Q: What does PBEsol give for full-Heusler TaFe2Al (space group Fm-3m) (at 8 GPa)?
A: The computed Eg (direct) is 0.318 eV.

When unstrained GaSe (P63/mmc) is measured, the volume is 24.13 Å³/atom (diffraction).
Q: What does PET-OMat-S+D3(BJ) (machine-learned potential) give for β-gallium(II) selenide (space group P63/mmc) (+1.5% uniaxial strain along [1-100])?
A: The atomic volume is 24.8 Å³ per atom.

Task: estimate the PBEsol result for Be3ZnSe4 (space group P-43m) (remark: without LO-TO splitting).
Answer: highest optical phonon frequency at Γ 555 1/cm

Q: What does PET-MAD-S 1.6 (machine-learned potential) give for MgZn3O4 (space group Cmmm) (-3.6% uniaxial strain along [100])?
A: The atomic volume is 9.5 Å³ per atom.

Q: What does r²SCAN give for In2Al2SbAs3 (space group P-4m2)?
A: The computed band gap is 0.77 eV.

Q: What does WC give for Sr2Pb (space group Fm-3m)?
A: The computed band gap is 0.25 eV.

Q: What does HSE06 give for FrCsKLaI6 (space group F-43m) (remark: doubtful: the cell and its end members may not have kept one structure)?
A: The mixing energy relative to Fr2KLaI6 and Cs2KLaI6 in the Fm-3m structure is 0.007 meV atom⁻¹.

Task: estimate the SevenNet-0 (machine-learned potential) result for Hf6N2O (space group P-31m) (remark: without LO-TO splitting).
Answer: highest optical phonon frequency at Γ 415 1/cm

Task: estimate the r²SCAN result for Li3AgCl4 (space group R3m) (+2% biaxial strain in the (0001) plane).
Answer: atomic volume 22.4 Å³ per atom

Q: What does HSE06 give for SrNiSi (space group P4/nmm)?
A: The lowest q = 0 optical phonon frequency ν_opt (minus sign if imaginary) is 76.70 1/cm.

Task: estimate the HSE06 result for MnCuAl2 (space group P4/mmm).
Answer: lowest q = 0 optical phonon frequency ν_opt (minus sign if imaginary) 151.5 1/cm

Q: What does HSE06 give for InAl4Sb5 (space group I-4m2) (-2.4% biaxial strain in the (001) plane)?
A: The computed band gap is 1.49 eV.

Q: What does LDA give for AlVO4 (space group F-43m) (+1% biaxial strain in the (001) plane) (remark: without LO-TO splitting)?
A: The highest optical phonon frequency at Γ is 1045 1/cm.

Q: What does LDA give for chalcopyrite ZnGeAs2 (space group I-42d)?
A: The lowest q = 0 optical phonon frequency ν_opt (minus sign if imaginary) is 68.69 1/cm.

Q: What does r²SCAN give for Ti2SbP (space group P63/mmc) (on the lattice of Zr2SbP) (remark: doubtful)?
A: The electron-phonon resistivity at 300 K is 68.9 μΩ cm.

Task: estimate the AFQMC result for strontium arsenide (space group P-3m1).
Answer: E_coh 3.403 eV atom⁻¹

Q: What does GW (G₀W₀@PBEsol) give for kyawthuite (SbBiO4) (space group C2/c)?
A: The computed band gap is 3.81 eV.

Q: What does PET-MAD-S 1.6 (machine-learned potential) give for HfZr2VN4 (space group P-6m2)?
A: The formation enthalpy is -1.69 eV atom⁻¹.

Task: estimate the HSE06 result for CsKAg2O4 (space group C2) (-2% biaxial strain in the (001) plane).
Answer: computed Eg (direct) 3.099 eV

Task: estimate the vdW-DF2 result for PdCuSn2 (space group Fm-3m).
Answer: density of states within about 0.2 eV of the Fermi energy 0.507 states/eV per atom, average electron speed at the Fermi level 8.279 10⁵ m/s, c11 60.62 GPa, c12 51.94 GPa and c44 -4.86 GPa

Task: estimate the WC result for CdHg2Se3 (space group P3m1) (remark: doubtful: it includes the strain energy of another functional's geometry).
Answer: formation enthalpy -0.33 eV atom⁻¹

Task: estimate the TM result for platinum(II) sulfate (space group I-4) (remark: doubtful).
Answer: hole eff. mass (directional harmonic avg.) 2.280 m₀

Q: What does HISS give for VF2Cl2 (space group P2/c) (at 4.5 GPa)?
A: The computed band gap is 2.58 eV.

Q: What does PBEsol give for RbMgInBr6 (space group P312) (remark: without LO-TO splitting)?
A: The highest optical phonon frequency at Γ is 255 1/cm.

Experimentally, NbNi3 (Pmmn) has a volume of 12.32 Å³/atom (diffraction).
Q: What does rev-vdW-DF2 give for NbNi3 (space group Pm-3n)?
A: The atomic volume is 12.4 Å³ per atom.

Task: estimate the PBEsol result for Hf2SiN (space group Immm).
Answer: density of states within about 0.2 eV of the Fermi energy 0.480 states/eV per atom, average electron speed at the Fermi level 4.163 10⁵ m/s, shear modulus (VRH average) 44.40 GPa, Hill-averaged Young's modulus 121.8 GPa, ν (Hill average) 0.371 and longitudinal sound speed in the polycrystalline material 4.415 km/s

Task: estimate the r²SCAN result for BaBr3 (space group P-1).
Answer: static dielectric constant ε0 9.0

Q: What does PET-OMat-S (machine-learned potential) give for La5YAu4Ag2 (space group I4mm)?
A: The formation enthalpy is -0.63 eV atom⁻¹.

Task: estimate the HSEsol result for CsO3Br (space group R3m).
Answer: computed band gap 5.79 eV

In experiments on unstrained SiO2 (P42/mnm), the optical gap is 8.75 eV (single crystal, 290 K, optical absorption threshold).
Task: estimate the HSE06 result for quartz (silicon dioxide) (space group P3221) (+4.5% shear strain between [1-100] and [0001]).
Answer: computed Eg (direct) 7.946 eV, energy difference ΔE with respect to the unstrained lattice 4.733 meV atom⁻¹ and stress in shear 2.662 GPa

Task: estimate the r²SCAN result for TiPdCu2 (space group Pmmn).
Answer: atomic volume 13.4 Å³ per atom

In the lab, unstrained Li2O (antifluorite, Fm-3m) shows a highest zone-centre phonon of 520 cm⁻¹ (powder, Raman spectroscopy).
Task: estimate the PBEsol result for α-lithia (+1.5% uniaxial strain along [111]) (remark: without LO-TO splitting).
Answer: highest optical phonon frequency at Γ 534 1/cm